First-principles data

According to r2SCAN meta-GGA, Ru4PdGa5 (P4/mmm) has a B$_{0}$ of 209 GPa.

According to r2SCAN meta-GGA, scandium copper nitride (Sc$_{2}$CuN) (Cmcm) has a color coordinate L* of 70, a CIE a* of 0.00, a colour coordinate b* of 3 and a C* value in CIELAB color space of 3.

According to r²SCAN+rVV10 shifted to the HSE06 gap, BeGeBr$_{4}$ (Cmcm) has a direct absorption edge (α = 1 μm⁻¹) of 4.03 eV, a calculated offset of the absorption onset above the band gap of 0.03 eV, a direct absorption edge (α = 10 μm⁻¹) of 4.08 eV, a direct-transition absorption coefficient α(589 nm) of 0.00 per μm and an ideal solar cell efficiency for a 0.5 μm thick absorber with direct absorption only of 0.0 %.

According to r²SCAN+rVV10 shifted to the HSE06 gap, Na$_{5}$P$_{3}$O$_{10}$·6H$_{2}$O (P-1) has a refractive index at 589 nm nearly normal to the ac plane of 1.48, a refractive index at 589 nm for light polarized nearly perpendicular to the ab plane of 1.48 and a 589 nm refractive index along an indicatrix axis inclined at 8° to a of 1.49.

According to GW (G0W0 from r²SCAN), tungsten sulfide selenide (WSeS) (P-3m1) has a calculated minimum vertical gap between the valence and conduction bands of 2.06 eV, a renormalisation factor Z at the valence-band maximum of 0.76, a spectral weight of the quasiparticle peak at the CBM of 0.78, a calculated energy gap including spin-orbit interaction of 1.33 eV and a calculated minimum direct band gap with spin-orbit coupling of 1.85 eV. Experiment gives WSeS (P3m1) an optical gap of 1.9 eV (film, 1 layer, 0 K, photoluminescence). Experiment gives WSeS (alloy, P63/mmc) an optical gap of 1.77 eV (1 layer, micro-photoluminescence peak).

According to r2SCAN meta-GGA, intermetallic BaCa$_{2}$Pt$_{2}$ (Cmc2$_{1}$) has a C$_{44}$ of 20.9 GPa, a C$_{55}$ of 18.3 GPa and a C$_{66}$ of 21.5 GPa.

At the r²SCAN+rVV10 level, Sb2Se (P2/m) shows a 5s-projected electron count per Sb site in the occupied bands of 1.8, a barycentre of the filled part of the Sb 5s band referenced to the Fermi energy of -9.18 eV, a 5p-projected electron count per Sb site in the occupied bands of 3.0, a barycentre of the filled part of the Sb 5p band referenced to the Fermi energy of -3.53 eV, a 4p-projected electron count per Se site in the occupied bands of 4.4 and a barycentre of the filled part of the Se 4p band referenced to the Fermi energy of -3.46 eV.

According to r2SCAN meta-GGA, potassium lutetium boride (K$_{3}$LuB$_{24}$) (Amm2) has a volume-normalised absorption cross-section of a small spherical particle in water over 400–700 nm of 6.8 μm²/μm³ and a volume-normalised absorption cross-section of a small spherical particle in water over 700–1350 nm of 20 μm²/μm³.

At the r2SCAN meta-GGA level, Ti$_{8}$Au$_{2}$C$_{3}$N$_{3}$ (P-3m1) shows a reflectance at a wavelength of 450 nm of 45 %, a reflectance at a wavelength of 550 nm of 55 %, a reflectance at a wavelength of 633 nm of 54 % and a reflectance at a wavelength of 650 nm of 54 %.

At the r2SCAN meta-GGA level, intermetallic HfMn$_{3}$Rh$_{4}$ (Im-3m) shows a local magnetic moment on Hf of -0.18 μ_B, a local magnetic moment on Mn of 3.94 μ_B and a local magnetic moment on Rh of 0.53 μ_B.

At the HSE06 hybrid DFT level, francium uranium sulfide (Fr$_{2}$U$_{3}$S$_{8}$) (C2/m) shows a calculated minimum vertical gap between the valence and conduction bands of 0.65 eV.

According to r2SCAN meta-GGA, Pd7GeAs2 (I4/mmm) has a bulk resistivity times mean free path along the axis where the product is largest of 21.4 ×10⁻¹⁶ Ω m².